How well do first-principles methods describe Ge3Si2O(PO4)6 (P-31c)?

Volume. Calculations give 12.64 Å³/atom with r²SCAN and 12.77 Å³/atom with HSE06. In the lab it is 12.69 Å³/atom (diffraction).